Computed values

compound; space group; system; experiment; method; remark; result
chi-Co3W; -; (0001) slab, thickness t = 6.1 Å; -; PBE; -; "DOS near EF (about ±0.2 eV) 0.990 states/eV per atom; spin polarisation in the vicinity of the Fermi level -55.61 %; largest local magnetic moment (spin contribution) 0.793 Bohr magnetons"
SiGe; Pmc21; neutral Ge-on-Si antisite (next to 3 Ge and 1 Si), 24-atom cell, Ge-rich; -; SevenNet-l3i5 (machine-learned potential); -; energy of formation 0.0 eV
Mo3NaS3; P63/m; (0001) slab, thickness t = 4.4 Å; -; PBE; -; conduction band minimum below the vacuum level 4.0 eV
TiZrSi2; Pmn21; (100) slab, thickness t = 7.5 Å; -; r²SCAN; -; DOS near EF (about ±0.2 eV) 0.525 states/eV per atom
Al2GaP2As; Imm2; (100) slab, thickness t = 11.7 Å; -; SevenNet-l3i5 (machine-learned potential); -; surface energy per unit area 0.8 J m⁻²
ZnHf4Si; I422; (100) slab, thickness t = 6.6 Å; -; PET-OMAD-S (machine-learned potential); -; surface energy per unit area 2.3 J m⁻²
Mg2SO; P4/mmm; -; -; PET-OMat-S (machine-learned potential); doubtful: the cell and its end members may not have kept one structure; ΔH_mix relative to MgO (Fm-3m) and MgS (Fm-3m) 349.3 meV atom⁻¹
Rh2O3(II)-type indium(III) oxide; -; (010) slab, thickness t = 8.3 Å; -; r²SCAN; -; "mean nearest-neighbor separation 2.102 Å; height difference between the highest and lowest nuclei in the film 7.702 Å; smallest interatomic separation 2.012 Å"
Fe2Mn; P-3m1; -; -; MACE-MPA-0 (machine-learned potential); -; volume 11 Å³/atom
SnTiPb2O6; I4mm; neutral O self-interstitial (O_i), supercell size: 30 atoms; -; PBEsol; -; calculated gap between the highest occupied and lowest unoccupied levels 0.165 eV
hexagonal molybdenum ditelluride; -; neutral H at an interstitial site (H_i), Te-rich environment, 24 atoms per supercell; -; rVV10; -; energy of formation 0.6 eV
Al3CuLa; I4mm; (100) slab, thickness t = 8.5 Å; -; PBEsol; -; surface energy per unit area 1.4 J m⁻²
SnTiSe; P3m1; (11-20) slab, thickness t = 6.7 Å; -; LDA; doubtful: it includes the strain energy of another functional's geometry; surface energy per unit area 0.9 J m⁻²
InCdNiLi; F-43m; -; -; PBEsol; -; "DOS near EF (about ±0.2 eV) 0.384 states/eV per atom; average Fermi velocity 8.654 10⁵ m/s"
Pb2AlCo2; P-3m1; neutral missing Co atom (V_Co), supercell size: 30 atoms; -; LDA; -; DOS near EF (about ±0.4 eV) 0.842 states/eV per atom
WNbS2Te2; P-6m2; neutral missing Nb atom (V_Nb), 24 atoms per supercell, pure elements as reference; -; SevenNet-0 (machine-learned potential); doubtful: it includes the strain energy of another functional's geometry; energy of formation 1.5 eV
In3GaAlP5; Imm2; (010) surface, 4.0 Å film; -; PBEsol; -; "mean nearest-neighbor separation 2.380 Å; height difference between the highest and lowest nuclei in the film 4.214 Å; smallest interatomic separation 2.290 Å"
BiLiMg; F-43m; -; -; PBEsol; -; ΔHf -0.3 eV per atom
In2CS; R3m; Ga atom occupying an In lattice site (Ga_In) (4-fold site), 1 out of 26; -; PBE+D3(BJ); -; "calculated widest band gap in the vicinity of the Fermi level 0.394 eV; calculated gap between the highest occupied and lowest unoccupied levels 0.000 eV"
AlInScAs3; P3m1; neutral Al-on-As antisite (Al_As) (next to 3 In and 3 Sc), supercell size: 24 atoms; -; PBEsol; -; "mean outward NN displacement Δr around the defect 0.090 Å; greatest distance moved by any host atom 0.099 Å"
AlGa2P3; P3m1; neutral P-on-Ga antisite (P_Ga) (site 1 of 2), supercell size: 24 atoms; -; PBEsol; -; "mean outward NN displacement Δr around the defect -0.032 Å; greatest distance moved by any host atom 0.141 Å"
GaAlAs2; P3m1; -; -; PET-OMat-S (machine-learned potential); -; ΔHf -0.4 eV per atom
SnCuO2; I4mm; (100) slab, thickness t = 7.7 Å; -; PBE; doubtful: it includes the strain energy of another functional's geometry; surface energy per unit area 0.4 J m⁻²
Mg2SiGeO6; Cm; neutral F at an interstitial site (F_i), supercell size: 30 atoms; -; PBEsol; -; greatest distance moved by any host atom 1.179 Å
Si3H; P-3m1; free-standing 2D crystal, 2 ML; -; WC; -; ionization potential (IP) 4.6 eV
rutile-type silicon dioxide; -; neutral missing O atom (V_O), supercell size: 24 atoms; undoped SiO2 (P42/mnm): optical gap 8.75 eV (single crystal, 290 K, optical absorption threshold); HSE06@PBE; -; "calculated widest band gap in the vicinity of the Fermi level 4.845 eV; calculated gap between the highest occupied and lowest unoccupied levels 4.845 eV"
PtCs2Cl3Br3; R3m; -; -; r2SCAN+D3(BJ); doubtful: it includes the strain energy of another functional's geometry; ΔHf -1.5 eV per atom
monteponite (cadmium(II) oxide); -; (001) slab, thickness t = 9.4 Å; CdO (Fm-3m): mean surface energy 0.5 J/m² (rough surface enthalpy from heat of dissolution of powder, heat of solution calorimetry); PET-OMAD-S (machine-learned potential); -; surface energy per unit area 0.6 J m⁻²
Sn3ZrSe8; P-3m1; free-standing 2D crystal, 2 ML; -; LDA; -; ionization potential (IP) 6.2 eV
NbVN2; P-6m2; (11-20) surface, 8.6 Å film; -; PW91; -; calculated bandgap 0.0 eV
Sn2SSe; R-3m; -; -; PET-MAD-S 1.6 (machine-learned potential); -; volume 26 Å³/atom
Ga2InN3; Cmc21; (100) slab, thickness t = 9.9 Å; -; PET-OMat-S (machine-learned potential); -; surface energy per unit area 1.5 J m⁻²